{"compound": "K2CdSn", "space_group": "Cmcm", "system": "neutral Cd interstitial, 32-atom cell", "method": "HSE12s", "remark": "doubtful", "calculated widest gap in the density of states around E_F [eV]": 0.222, "calculated occupied-unoccupied gap [eV]": 0.222}
{"compound": "BaSrGa4O8", "space_group": "Imm2", "system": "tin at the gallium position, 1 in 8", "method": "r2SCAN0", "calculated widest gap in the density of states around E_F [eV]": 2.817, "calculated occupied-unoccupied gap [eV]": 2.139, "total spin magnetic moment of the cell [Bohr magnetons]": 1, "maximum site-projected spin moment [Bohr magnetons]": 0.160}
{"compound": "Sr2MgPoO6", "space_group": "C2/m", "system": "bismuth at the polonium position, 1 in 4", "method": "HSE06", "remark": "doubtful: a hybrid seldom loses a moment, so this one has probably kept a false state from its start", "calculated widest gap in the density of states around E_F [eV]": 2.614, "calculated occupied-unoccupied gap [eV]": 0.000, "total spin magnetic moment of the cell [Bohr magnetons]": 0.000, "maximum site-projected spin moment [Bohr magnetons]": 0.000}
{"compound": "In2Ga5Sb7", "space_group": "Cm", "system": "silicon at the antimony position (site 3 of 7), 1 in 21", "method": "HSE06", "calculated widest gap in the density of states around E_F [eV]": 0.240, "calculated occupied-unoccupied gap [eV]": 0.000}
{"compound": "Ge2VF8", "space_group": "C2/m", "system": "neutral lithium interstitial, 33-atom cell", "method": "HSE06+D3(BJ)", "remark": "doubtful", "calculated widest gap in the density of states around E_F [eV]": 2.115}
{"compound": "CuCNS", "space_group": "P6_3mc", "system": "silicon at the nitrogen position, 1 in 8", "observed": "undoped CuCNS (P63mc): band gap = 3.6 eV", "method": "HSE06+D3(BJ)", "calculated widest gap in the density of states around E_F [eV]": 1.940, "calculated occupied-unoccupied gap [eV]": 0.000, "total spin magnetic moment of the cell [Bohr magnetons]": 1, "maximum site-projected spin moment [Bohr magnetons]": 0.147}
{"compound": "MgZn2WO6", "space_group": "R3", "system": "neutral magnesium monovacancy, 40-atom cell", "method": "PBEsol", "calculated widest gap in the density of states around E_F [eV]": 2.688, "calculated occupied-unoccupied gap [eV]": 0.000}
{"compound": "HgZn3Se4", "space_group": "Pmn2_1", "system": "cadmium at the zinc position (site 2 of 2), 8.33% Cd", "method": "HSE06", "calculated widest gap in the density of states around E_F [eV]": 1.557, "calculated occupied-unoccupied gap [eV]": 1.557}
{"compound": "SrCaAl4O8", "space_group": "Imm2", "system": "neutral oxygen monovacancy (site 3 of 3), 42-atom cell", "method": "PBEsol", "calculated widest gap in the density of states around E_F [eV]": 2.881, "calculated occupied-unoccupied gap [eV]": 2.881}
{"compound": "AlBr4", "space_group": "P-1", "system": "neutral Li interstitial, 30-atom cell", "method": "PBE0-1/3", "remark": "doubtful", "calculated widest gap in the density of states around E_F [eV]": 3.391}
{"compound": "Sc2S3", "space_group": "Fddd", "system": "Pd substituting for Sc (site 1 of 2), 1 in 16", "observed": "undoped Sc2S3 (Fddd): band gap = 2.8 eV", "method": "r2SCAN50", "calculated widest gap in the density of states around E_F [eV]": 3.777, "calculated occupied-unoccupied gap [eV]": 3.777, "total spin magnetic moment of the cell [Bohr magnetons]": 1, "maximum site-projected spin moment [Bohr magnetons]": 0.523}
{"compound": "Ti2PtNiGe2", "space_group": "Pm", "method": "HISS", "calculated widest gap in the density of states around E_F [eV]": 0.745, "calculated occupied-unoccupied gap [eV]": 0.745}
{"compound": "TaMo3ReS10", "system": "tungsten at the molybdenum position (site 3 of 3) in a sheet, 1 in 6", "method": "r2SCAN", "calculated widest gap in the density of states around E_F [eV]": 0.548, "calculated occupied-unoccupied gap [eV]": 0.548}
{"compound": "M'-type YTaO4", "system": "arsenic at the tantalum position, 1 in 4", "observed": "YTaO4 (P2/c): optical gap = 5.1 eV (at an unstated temperature, from absorption and luminescence, on a powder)", "method": "evGW@r2SCAN", "calculated widest gap in the density of states around E_F [eV]": 6.708, "calculated occupied-unoccupied gap [eV]": 6.708}
{"compound": "Ba2LaTaO6", "space_group": "R-3", "system": "lead at the lanthanum position, 1 in 4", "method": "MVS", "calculated widest gap in the density of states around E_F [eV]": 1.759, "calculated occupied-unoccupied gap [eV]": 0.000}
{"compound": "SiO2", "space_group": "P6322", "system": "Fe substituting for Si, 1 in 12", "observed": "undoped SiO2 (quartz, P3121): band gap = 9.0 eV (approximate)", "method": "HSE06", "remark": "doubtful", "calculated widest gap in the density of states around E_F [eV]": 2.877}